InGa4P3As2 [Imm2]
functional: r²SCAN
formation energy: -0.46 eV per atom

intermetallic Nb4VMn5 [P4/mmm]
functional: HSE
remark: doubtful: it includes the strain energy of another functional's geometry
formation energy: 0.54 eV per atom

intermetallic Zr2TiAu [P4/mmm]
functional: PET-OMAD-S (machine-learned potential)
formation energy: -0.29 eV per atom

Lu2MoWN6 [R3]
functional: vdW-DF-cx
remark: doubtful: it includes the strain energy of another functional's geometry
formation energy: -1.32 eV per atom

Li8TeSe3O16 [P2]
functional: SOGGA
remark: doubtful: it includes the strain energy of another functional's geometry
formation energy: -1.44 eV per atom

NbTi2TeSe5 [Cm]
functional: rVV10
formation energy: -0.89 eV per atom

Sc2FeIn [P4/mmm]
functional: r²SCAN
formation energy: -0.26 eV per atom

Sc4PS4 [I4/m]
functional: r²SCAN
formation energy: -2.06 eV per atom

Bi2SeO6 [Ccce]
functional: LDA
remark: doubtful: it includes the strain energy of another functional's geometry
formation energy: -1.07 eV per atom

ScMnPt2 [I4/mmm]
functional: SevenNet-l3i5 (machine-learned potential)
formation energy: -0.87 eV per atom

intermetallic PdAu5In2 [Pbam]
functional: r²SCAN
formation energy: -0.21 eV per atom

NiAs-type MgSe [P63/mmc]
functional: BEEF-vdW
formation energy: -1.24 eV per atom
observed: MgSe (NaCl type (B1), Fm-3m): formation enthalpy = -272 kJ/mol, or -1.41 eV/atom (298 K)

intermetallic Zr2PdAl [P4/mmm]
functional: GGA-PBEsol
formation energy: -0.56 eV per atom

Sc6Te3S2 [C2]
functional: HSE
formation energy: -1.35 eV per atom

Y4HfC4N [I4/m]
functional: GAM
formation energy: 0.12 eV per atom

Na4AlGaF10 [C2/m]
functional: SevenNet-0+D3(BJ) (machine-learned potential)
formation energy: -2.99 eV per atom

ZrTi5Ga2C2 [Amm2]
functional: r2SCAN+D3(BJ)-ATM
formation energy: -0.79 eV per atom

Pd2In [C2/m]
functional: HSE
remark: doubtful: it includes the strain energy of another functional's geometry
formation energy: -0.72 eV per atom
observed: Pd2In (Pnma): formation enthalpy = -181.2 kJ/mol (powder, 320 K, liquid-tin solution calorimetry)

Nb4AlC2P [P-6m2]
functional: BEEF-vdW
remark: doubtful: it includes the strain energy of another functional's geometry
formation energy: -0.69 eV per atom

Sc2NiGa [P4/mmm]
functional: PET-OMat-S (machine-learned potential)
formation energy: -0.57 eV per atom

Fr2KCl3 (francium potassium chloride) [P-3m1]
functional: r²SCAN
formation energy: -2.16 eV per atom

SrRuPF [P4/nmm]
functional: r²SCAN
formation energy: -2.27 eV per atom

BaLuAgS3 [Cmcm]
functional: MS0
remark: doubtful: it includes the strain energy of another functional's geometry
formation energy: -1.73 eV per atom

CaSbO4 [P-1]
functional: MACE-MPA-0 (machine-learned potential)
formation energy: -2.06 eV per atom

intermetallic Pt2NiAl3 [R3m]
functional: PET-OMat-S (machine-learned potential)
formation energy: -0.67 eV per atom

RuPt5Ag4Cu4 [P1]
functional: GGA-PBEsol
formation energy: 0.03 eV per atom

ordered Mg0.75Zn0.125Cd0.125Pt [Cmmm]
functional: r²SCAN
formation energy: -0.82 eV per atom

intermetallic Ni6Mn5Fe [C2/m]
functional: HSE
remark: doubtful: it includes the strain energy of another functional's geometry
formation energy: 0.17 eV per atom

ordered Cu2Si0.5Ge0.5Te3 [Cm]
functional: r²SCAN
formation energy: -0.11 eV per atom

intermetallic MgRuNiAl [F-43m]
functional: HSE
remark: doubtful: it includes the strain energy of another functional's geometry
formation energy: -0.48 eV per atom

Y2Ni2Te (yttrium nickel telluride) [P-6m2]
functional: MS1
remark: doubtful: it includes the strain energy of another functional's geometry
formation energy: -0.81 eV per atom

RuPdPtO6 (ruthenium palladium platinum oxide) [P312]
functional: LDA
remark: doubtful: it includes the strain energy of another functional's geometry
formation energy: -0.79 eV per atom